- rhombohedral Co1 O2 Sn1 in R-3m, rhombohedral, point defect In(Sn), substitution level 1/7: GGA-PBEsol cell length a 2.960 Å, unit cell dimension c 19.03 Å, ⟨d⟩ from the doped site to its 2 NNs 2.271 Å, per-atom volume change ΔV/V0 -0.448 %
- tetragonal Co7 Fe1 in P4/mmm, tetragonal, point defect Au(Co) (site 2 of 4), 3.57% Au doping: GGA-PBEsol cell length a 3.494 Å, unit cell dimension c 7.013 Å, ⟨d⟩ from the doped site to its 12 NNs 2.538 Å, per-atom volume change ΔV/V0 1.881 %
- trigonal Cd1 O6 Zn5 in P3m1, trigonal: GGA-PBE cell length a 3.323 Å, unit cell dimension c 16.32 Å
- monoclinic ordered Ge0.75Si0.25O2 in C2, monoclinic, point defect Al(Ge) (site 2 of 2), substitution level 1/6: r2SCAN meta-GGA cell length a 7.130 Å, lattice parameter b 7.151 Å, unit cell dimension c 7.000 Å, ⟨d⟩ from the doped site to its 4 NNs 1.741 Å, per-atom volume change ΔV/V0 2.467 %
- L12 Pt3Pb, point defect Sb(Pb), substitution level 1/8: GGA-PBEsol cell length a 4.063 Å, ⟨d⟩ from the doped site to its 12 NNs 2.842 Å, per-atom volume change ΔV/V0 -0.371 %
- Ag3Au, (111) film, about 9 Å thick: GGA-PBEsol cell length a 5.737 Å, average nearest-neighbor distance ⟨dNN⟩ 2.850 Å, thickness between the outermost atoms 6.996 Å
- LaYNb2O8 in C2, H substituting for O (site 1 of 4), 6.25% H: GGA-PBEsol cell length a 7.074 Å, lattice parameter b 11.15 Å, unit cell dimension c 5.074 Å, mean dopant–nearest-neighbour distance 1.899 Å, per-atom volume change ΔV/V0 -0.386 %
- GeSi5 in P2/m: GGA-PBE cell length a 6.751 Å, lattice parameter b 3.898 Å, unit cell dimension c 9.532 Å
- HfSnS3Se in P3m1, Cl substituting for S (site 2 of 3), 1 in 12: PBE+D3(BJ) cell length a 3.661 Å, unit cell dimension c 11.79 Å, ⟨d⟩ from the doped site to its 3 NNs 2.667 Å, per-atom volume change ΔV/V0 -0.256 %
- titanium, film, in (11-20) orientation,, with a thickness of about 7 Å: GGA-PBEsol cell length a 4.578 Å, lattice parameter b 5.017 Å, average nearest-neighbor distance ⟨dNN⟩ 2.722 Å, thickness between the outermost atoms 5.596 Å
- Ba3SSe2 in P-6m2: GGA-PBE cell length a 4.584 Å, unit cell dimension c 23.64 Å
- FeB-type titanium monosilicide: GGA-PBEsol cell length a 6.454 Å, lattice parameter b 3.621 Å, unit cell dimension c 4.962 Å, theoretical density 4.351 g/cm³, average nearest-neighbor distance ⟨dNN⟩ 2.467 Å, minimum nearest-neighbour distance 2.390 Å [observed: a = 6.55, b = 3.64, c = 4.99 Å (published cell of synthetic TiSi, on the paper's own axes), density = 4.34 g/cm³ (FeB type)]
- monoclinic Ge1 Si3 Ta1 Ti1 in C2, monoclinic: GGA-PBE cell length a 4.866 Å, lattice parameter b 8.424 Å, unit cell dimension c 4.989 Å, theoretical density 7.179 g/cm³, average nearest-neighbor distance ⟨dNN⟩ 2.574 Å, average nearest-neighbor distance around Ti (CN = 10) 2.727 Å
- orthorhombic ordered Hf0.75Zr0.25O2 in Amm2, orthorhombic: GGA-PBEsol cell length a 3.572 Å, lattice parameter b 7.142 Å, unit cell dimension c 10.34 Å
- RuNiSi2 in P21: r2SCAN meta-GGA cell length a 4.559 Å, lattice parameter b 4.611 Å, unit cell dimension c 4.565 Å, β (conventional cell) 90.06 deg
- rhombohedral Al1 Bi1 Fe2 O6 in R3, rhombohedral, point defect Sn(Fe) (site 1 of 2), substitution level 1/8: GGA-PBE cell length a 5.289 Å, unit cell dimension c 14.29 Å, ⟨d⟩ from the doped site to its 6 NNs 2.095 Å, per-atom volume change ΔV/V0 2.431 %